DFT results

## ordered Mo0.5W0.5GeSi (space group No. 12)
vdW-DF3-opt2 results
density of states within about 0.2 eV of the Fermi level: 0.158 states/eV per atom

## body-centered cubic gold
EAM (force field) results
energy relative to the fcc structure: 60.77 meV/atom

## AlZnNi3Ca (space group No. 10)
PBEsol results
density of states within about 0.2 eV of the Fermi level: 0.564 states/eV per atom
shear modulus (Hill average): 59.04 GPa
Young's modulus (Hill average): 151.1 GPa
Poisson's ratio (Hill average): 0.280
longitudinal speed of sound in a polycrystal: 5.730 km/s
transverse speed of sound in a polycrystal: 3.170 km/s

## Zr3Zn (space group Pmmm)
HSE06 results
elastic Debye temperature: 237.9 K

## GaBrCl2 (space group No. 1)
r²SCAN+D3(BJ) results
remark: without LO-TO splitting
top optical phonon: 302 cm-1

## ordered InP0.5Sb0.5 (space group No. 26)
r²SCAN0 results
calculated smallest direct gap: 1.344 eV

## ordered TlGaS0.5Se1.5 (space group No. 160)
BEEF-vdW results
volume: 30.0 Å³/atom

## TiNb2SiC4 (space group No. 156), +0.8% uniaxial strain along [11-20]
PBEsol results
calculated band gap: 0.00 eV

## HfSeTe (space group No. 156), +1.2% uniaxial strain along [11-20]
r²SCAN+D3(BJ) results
remark: without LO-TO splitting
top optical phonon: 212 cm-1

## Cu2LaSi (space group No. 166)
HISS results
volume: 18.7 Å³/atom

## V2WTaGe2 (space group No. 99)
MACE-MPA-0 (machine-learned potential) results
highest zone-centre vibration of the computed cell: 279.8 cm⁻¹

## α-gallium sesquioxide (space group No. 167)
HSE06+BSE results
refractive index at 589 nm with excitons: 2.039
expt.: Ga2O3 (R-3c): refractive index 2.01 (film, 269 nm, at 633 nm, spectroscopic ellipsometry)

## BiBa6Sb2Br3 (space group No. 12)
HSE06 results
calculated band gap: 1.49 eV

## WNi2 (space group Immm)
PET-OMat-S (machine-learned potential) results
volume: 12.4 Å³/atom

## Zr2Pd (space group No. 140)
PET-MAD-S 1.6 (machine-learned potential) results
elastic constant C44: 30.67 GPa
Poisson's ratio (Hill average): 0.401
longitudinal speed of sound in a polycrystal: 4.326 km/s
transverse speed of sound in a polycrystal: 1.756 km/s
elastic Debye temperature: 217.0 K

## Ba2Sr2P2O (space group I4/mmm), +2% biaxial strain in the (001) plane, other dimensions held
r²SCAN results
energy relative to the unstrained cell: 8.816 meV/atom
mean in-plane stress, positive in tension: 2.356 GPa

## Zr2NbC2N (space group I4/mmm)
MACE-MPA-0 (machine-learned potential) results
energy of formation: -0.97 eV/atom

## CaCuTeF (space group P4/nmm)
r²SCAN results
remark: doubtful
mean electron mass: 1.74 m_e

## NbTa2MoC4 (space group No. 123)
PBEsol results
bulk modulus: 341 GPa

## Ir7V (space group No. 225)
PBEsol results
density of states within about 0.2 eV of the Fermi level: 0.757 states/eV per atom
shear modulus (Hill average): 238.9 GPa
Young's modulus (Hill average): 590.1 GPa
elastic constant C11: 622.8 GPa
elastic constant C12: 245.3 GPa
elastic constant C44: 279.7 GPa

## Al2CuRu (space group No. 8)
PBEsol results
volume: 13.1 Å³/atom

## Na2AsH (space group I4mm)
LDA results
mean electron mass: 0.14 m_e

## Ge2TeSe6 (space group No. 12)
r²SCAN+rVV10 results
energy of formation: -0.10 eV/atom

## ordered In0.25Ga0.5Al0.25Sb (space group No. 38)
PBEsol results
volume: 30.2 Å³/atom